Computed values

| crystal | symmetry | case | theory | remark | result | experimental value |
|---|---|---|---|---|---|---|
| K3NaNb4O12 | Im-3m | - | r²SCAN | - | calculated band gap 1.96 eV | - |
| Ta-Mo compound TaMo | #227 | on the lattice of WMo | rev-vdW-DF2 | doubtful | mean Fermi velocity 7.390 10⁵ m/s | - |
| CaAg2TiSSe3 | P1 | - | PBEsol | doubtful | mean electron mass 1.16 electron masses | - |
| Mg-Cd-Sc-Ag compound MgCdSc3Ag | #139 | +2% biaxial strain in the (110) plane, other dimensions held | r²SCAN+SOC | - | density of states within about 0.4 eV of the Fermi level 0.895 states/eV per atom | - |
| Li3Zn | Fm-3m | - | PET-OMat-S (machine-learned potential) | - | shear modulus (Hill average) 7.75 GPa; Young's modulus (Hill average) 20.84 GPa; elastic constant C11 25.13 GPa; elastic constant C12 21.02 GPa; elastic constant C44 17.20 GPa; Poisson's ratio (Hill average) 0.345 | - |
| Ni-Au-In compound Ni2AuIn | #216 | - | MS2 | - | density of states within about 0.2 eV of the Fermi level 0.663 states/eV per atom; mean Fermi velocity 5.249 10⁵ m/s | - |
| zinc-blende CoN | - | -1% biaxial strain in the (110) plane | HSE06 | - | density of states within about 0.2 eV of the Fermi level 0.571 states/eV per atom; mean Fermi velocity 6.133 10⁵ m/s | - |
| Heusler Co2MnGa | Fm-3m | - | LDA | - | net moment 1.01 μB per atom | saturation moment per atom = 1.01 μB (L21, spontaneous magnetisation at 4.2 or 5 K) |
| lithium vanadium ruthenium silicide LiVRuSi | #216 | - | RPA@r²SCAN | doubtful: it includes the strain energy of another functional's geometry | energy of formation -0.47 eV per atom | - |
| Ga8P7Sb | #121 | - | PET-OMat-S (machine-learned potential) | - | volume 21.9 Å³ per atom | - |
| Pt2NbS4Te2 | #12 | - | rev-vdW-DF2 | - | energy of formation -0.43 eV per atom | - |
| GeH3Cl | #36 | -1% biaxial strain in the (001) plane | r²SCAN+D3(BJ) | - | volume 15.7 Å³ per atom | - |
| VMnFeMg | F-43m | - | r²SCAN | doubtful | net moment 0.98 μB per atom | - |
| cesium cadmium silicide Cs2CdSi | #63 | - | PBEsol | - | density 4.357 g/cm³; mean distance to the nearest neighbour 3.195 Å; lattice constant a 11.43 Å; lattice constant b 8.229 Å; lattice constant c 6.588 Å; mean distance from the Cd site to its 2 nearest neighbours 2.536 Å | - |
| manganese sulfide MnS2 | #227 | - | LDA (VWN) | - | density of states within about 0.4 eV of the Fermi level 0.403 states/eV per atom; spin polarisation near the Fermi level -16.36 %; largest spin moment on one atom 2.761 μB | MnS2 (pyrite, Pa-3): ordered moment = 5 μB (for Mn) |
| C5H12O4 | I-4 | - | HSE06+D3 | - | volume 7.3 Å³ per atom | volume = 7.49 Å³/atom (15 K, diffraction) |
| cadmium zinc oxide CdZn4O5 | #139 | -2% biaxial strain in the (001) plane | PBEsol | - | volume 10.4 Å³ per atom | - |
| AgCuBi | I4/mmm | -2.4% uniaxial strain along [100] | r²SCAN | - | lattice constant c 13.11 Å; density 10.53 g/cm³; mean distance to the nearest neighbour 2.725 Å; shortest distance from Ag to its first shell of neighbours 2.642 Å; longest distance from Ag to its first shell of neighbours 3.187 Å; mean transverse strain 0.768 % | - |
| cadmium platinum fluoride CdPtF6 | #163 | - | HSE06 | doubtful: it includes the strain energy of another functional's geometry | energy of formation -1.82 eV per atom | - |
| Sr-Au-Al compound SrAuAl | #62 | - | PBEsol | - | volume 23.0 Å³ per atom | - |
| zinc indium aluminum selenide Zn3InAlSe6 | #146 | - | MACE-MPA-0 (machine-learned potential) | - | elastic constant C44 19.50 GPa; Poisson's ratio (Hill average) 0.283; longitudinal speed of sound in a polycrystal 3.860 km/s; transverse speed of sound in a polycrystal 2.123 km/s; elastic Debye temperature 238.6 K | - |
| C26H16Se2 | #14 | - | MS0 | doubtful | mean electron mass 1.52 electron masses | - |
| Rb2Au6SnSi | R3m | - | PBEsol | - | calculated band gap 0.00 eV | - |
| Zr2GeAsTe2 | #115 | - | r²SCAN+D3(BJ) | - | lattice constant a 3.896 Å; lattice constant c 8.597 Å; density 7.448 g/cm³; mean distance to the nearest neighbour 2.862 Å | - |